First-principles data

Calculations on Po$_{3}$Se$_{2}$S$_{4}$ (P1, No. 1) with SCAN+rVV10 yield an atomic volume of 27.4 Å3/atom. Calculations on Ta2PtPd (Cmmm) (+0.5% biaxial strain in the (001) plane) with LAK yield an atomic volume of 16.9 Å3/atom. Calculations on SnZnPb$_{2}$Te$_{4}$ (R3m, No. 160) with PET-MAD-S 1.6 (machine-learned potential) yield an atomic volume of 32.7 Å3/atom. Calculations on FeCrV$_{4}$ (P4/mmm, No. 123) with BEEF-vdW yield an atomic volume of 12.5 Å3/atom. When SiC (P63mc) is measured, the volume is 10.34 Å³/atom (8-layer polytype, diffraction). With GFN1-xTB (tight binding), we obtain for 8H-SiC an atomic volume of 11.3 Å3/atom. With r²SCAN, we obtain for In$_{2}$AuPt (P$\bar{3}$m1, No. 164) an atomic volume of 21.4 Å3/atom. With GGA-PBEsol, we obtain for InAgAt$_{4}$ (I$\bar{4}$, No. 82) (-1.6% biaxial strain in the (001) plane) an atomic volume of 41.8 Å3/atom. With r²SCAN, we obtain for ordered Hg$_{0.5}$Zn$_{0.5}$Se (P$\bar{4}$m2, No. 115) an atomic volume of 26.0 Å3/atom. With GGA-PBEsol, we obtain for RbN$_{3}$ (R$\bar{3}$m, No. 166) an atomic volume of 23.1 Å3/atom. With r²SCAN, we obtain for InZnY$_{2}$ (I4/mmm, No. 139) an atomic volume of 24.7 Å3/atom. Calculations on TiZrSe$_{2}$S$_{4}$ (Pm, No. 6) with HSE06+D3(BJ) yield an atomic volume of 19.4 Å3/atom. Calculations on GaNiMo (I4mm, No. 107) with r²SCAN+rVV10 yield an atomic volume of 13.1 Å3/atom. With HSE, we obtain for CrV$_{3}$Zr$_{4}$Ge$_{4}$ (C2/m, No. 12) (at 10 GPa) an atomic volume of 15.6 Å3/atom. Calculations on HfNi3Zn4 (I4/mmm) with LDA yield an atomic volume of 12.8 Å3/atom. Calculations on InAg$_{2}$Ti (P2/m, No. 10) with vdW-DF yield an atomic volume of 20.0 Å3/atom. Calculations on HgMnMg$_{2}$Te$_{4}$ (P3m1, No. 156) with GGA-PBEsol (remark: not the ground state) yield an atomic volume of 32.9 Å3/atom. Calculations on InZnF$_{6}$ (R$\bar{3}$, No. 148) with GGA-PBEsol yield an atomic volume of 13.8 Å3/atom. Calculations on In2BiSb (P-4m2) with r²SCAN yield an atomic volume of 36.9 Å3/atom. With GGA-PBEsol, we obtain for Mg3ZnGe4As8 (P1) an atomic volume of 24.1 Å3/atom. With r²SCAN, we obtain for Mg2GeSiP4 (I-4) an atomic volume of 21.4 Å3/atom. Calculations on TiCrSi$_{3}$C$_{5}$ (P3m1, No. 156) (+1% biaxial strain in the (0001) plane) with GGA-PBEsol yield an atomic volume of 11.1 Å3/atom. With GGA-PBEsol, we obtain for ZnRhSc$_{2}$ (P4/mmm, No. 123) an atomic volume of 17.1 Å3/atom. With OFR2, we obtain for CoScC$_{2}$ (Amm2, No. 38) an atomic volume of 10.4 Å3/atom. Calculations on Mo$_{2}$HfN (P4/nmm, No. 129) with HSE12s yield an atomic volume of 13.6 Å3/atom. With LDA, we obtain for Zn$_{4}$GeSe$_{5}$ (I4, No. 79) an atomic volume of 19.5 Å3/atom. Calculations on YTeF (Cmcm, No. 63) with LDA yield an atomic volume of 23.1 Å3/atom. Calculations on InAgAuCa (F$\bar{4}$3m, No. 216) with HSE yield an atomic volume of 21.7 Å3/atom. With PET-OMat-S (machine-learned potential), we obtain for Ti4MoWAl6 (C2/m) an atomic volume of 15.8 Å3/atom. With GGA-PBEsol, we obtain for WNb$_{2}$Ta$_{3}$ (Cmmm, No. 65) an atomic volume of 17.2 Å3/atom. With PET-OMat-S (machine-learned potential), we obtain for Ni$_{5}$Pd (Cmmm, No. 65) an atomic volume of 11.6 Å3/atom. In experiments on CsZn4P3 (P4/mmm), the volume is 21.56 Å³/atom (200 K, diffraction). Calculations on CsZn4P3 (P4/mmm) with WC yield an atomic volume of 20.7 Å3/atom. Calculations on CuPtTi (P4/nmm, No. 129) with PET-MAD-S 1.6 (machine-learned potential) yield an atomic volume of 14.6 Å3/atom.